First-principles data

Q: What does DFT-r2SCAN give for GeS2 (germanium disulfide) (P42/mnm)?
A: The volume is 20.2 Å³ per atom.
When GeS2 (I-42d) is measured, the volume is 22.88 Å³/atom (diffraction).

Task: estimate the DFT-r2SCAN result for AuKTe (F-43m).
Answer: volume 29.6 Å³ per atom
Experiment gives AuKTe (P63/mmc) a volume of 30.36 Å³/atom (diffraction).

Task: estimate the PET-MAD-S 1.6 (machine-learned potential) result for AlGaO2 (R-3m).
Answer: volume 10.2 Å³ per atom

Q: What does non-SCC DFTB (tight binding) give for β-cristobalite silica (I-42d) ((001) biaxial strain, ε = +1.6%)?
A: The volume is 14.4 Å³ per atom.
Measurements on unstrained SiO2 (P3121) find a volume of 12.58 Å³/atom (diffraction).

Task: estimate the SevenNet-0 (machine-learned potential) result for CrB-type CaSi (Cmcm) (-1% uniaxial strain along [100]).
Answer: volume 23.6 Å³ per atom
Experimentally, unstrained CaSi (Cmcm) has a volume of 24.22 Å³/atom (diffraction).

Task: estimate the optB88-vdW result for Al4CN2O (I-42m) (under 9 GPa pressure).
Answer: volume 10.7 Å³ per atom

Q: What does DFT-r2SCAN give for MgSiO3 (magnesium metasilicate) (R3c)?
A: The volume is 8.4 Å³ per atom.
Measurements on MgSiO3 (Pbca) find a volume of 10.43 Å³/atom (diffraction).

Q: What does r2SCAN+SOC give for Ni4Sn5Ge3 (P-43m) (+2.4% uniaxial strain along [001])?
A: The volume is 18.5 Å³ per atom.

Q: What does DFT-PBEsol give for ZnPdRhLi (F-43m)?
A: The volume is 12.9 Å³ per atom.

Task: estimate the rVV10 result for SeOF2 (seleninyl fluoride) (P1) (under 1 GPa pressure).
Answer: volume 15.6 Å³ per atom
Experimentally, SeOF2 (Pca21) at ambient pressure has a volume of 16.44 Å³/atom (diffraction).

Q: What does DFT-HSE06 give for Au3AsSe4 (P-43m)?
A: The volume is 22.6 Å³ per atom.

Q: What does DFT-r2SCAN give for Li3NbO4 (lithium orthoniobate) (C2/m)?
A: The volume is 9.3 Å³ per atom.
As measured, it has a volume of 9.48 Å³/atom (300 K, diffraction).

Task: estimate the DFT-PBEsol result for TaNbCo4B4 (Cmmm).
Answer: volume 9.4 Å³ per atom

Q: What does DFT-r2SCAN give for MnCoNi4 (Pmm2)?
A: The volume is 11.1 Å³ per atom.

Task: estimate the N12 result for Cd4S3Te (Cm) (uniaxial [100] strain of -0.5%).
Answer: volume 27.0 Å³ per atom

Task: estimate the DFT-PBEsol result for KTlTeSe4 (Cm).
Answer: volume 28.6 Å³ per atom